First-principles data

crystal & symmetry & case & theory & computed smallest direct gap [eV] & experiment \\
\hline
spinel Na$_{2}$WO$_{4}$ & - & at 5 GPa & HSE06@PBE & 6.785 & - \\
AlB$_{3}$As$_{4}$ & Pmm2 & - & DFT (PBE) & 0.970 & - \\
InGa$_{3}$Se$_{2}$S$_{2}$ & P3m1 & +3.6% biaxial strain in the (0001) plane & PBE+D3(BJ) & 0.261 & - \\
ScCu$_{2}$AlO$_{4}$ & C2/m & - & DFT (PBEsol) & 2.018 & - \\
Hf$_{2}$SnSiO$_{8}$ & Imm2 & - & DFT (PBEsol) & 2.493 & - \\
TiSiC$_{2}$ & P3m1 & -1.5% biaxial strain in the (0001) plane & DFT-LDA & 1.257 & - \\
GaTe & - & two-dimensional structure, on the lattice of GaSe & PBE+D3 & 2.292 & - \\
RbF & Pm-3m & - & GW (G0W0 from PBE) & 9.141 & RbF (NaCl structure, Fm-3m): band gap 10.3 eV \\
WMo$_{3}$S$_{6}$Se$_{2}$ & Cm & at 1.5 GPa & HSE06@PBE & 1.938 & - \\
SnGeSi$_{2}$O$_{8}$ & P1 & - & DFT (PBE) & 2.967 & - \\
cinnabar-type HgSe & P3$_{2}$21 & - & PBE+D3(BJ) & 0.664 & HgSe (F-43m): band gap 0.0 eV (zero-gap material) \\
Ga$_{4}$SiO$_{8}$ & C2/m & at 1.5 GPa & revTPSS & 2.836 & - \\
2H-CuInO$_{2}$ & P6$_{3}$/mmc & - & PBE+D3 & 0.626 & - \\
InAlPAs & Pmm2 & - & PBE0@PBE & 2.420 & - \\
Zn4SSeTe2 & P-42m, tetragonal & - & r2SCAN meta-GGA & 1.448 & - \\
BaTiO$_{3}$ & Pm$\bar{3}$m & on the lattice of PbTiO3 & GW (G0W0 from PBE) & 3.284 & unstrained BaTiO3 (Pm-3m): band gap 3.41 eV (thermal gap from high-temperature equilibrium conductivity (above 600 C), conductivity minimum vs PO2) \\
kesterite-type Cu$_{2}$ZnSnS$_{4}$ & - & -2.4% biaxial strain in the (001) plane & r2SCAN meta-GGA & 0.562 & - \\
SiGe$_{5}$N$_{8}$ & Pm & - & r2SCAN meta-GGA & 3.015 & - \\
HfPtS$_{4}$ & P2/m & - & HSEsol & 1.814 & - \\
ZnGe$_{2}$O$_{5}$ & Cmcm & - & HSE06@PBE & 3.624 & - \\
Ga$_{2}$TeSe & P3m1 & -0.8% uniaxial strain along [11-20] & HSE06@PBE & 0.725 & GaTe0.5Se0.5 (alloy, monoclinic, C2/m): band gap 1.8 eV (nanostructure, photoluminescence) \\
Cs$_{2}$BaPbCl$_{6}$ & P4/mmm & - & HSE06@PBE & 3.585 & - \\
CsCl-type CsAu & - & -2.4% uniaxial strain along [001] & DFT (PBEsol) & 1.694 & - \\
PbS & F-43m & - & HSE06 hybrid DFT & 1.778 & PbS (rocksalt, Fm-3m): smallest direct gap 0.41 eV (300 K) \\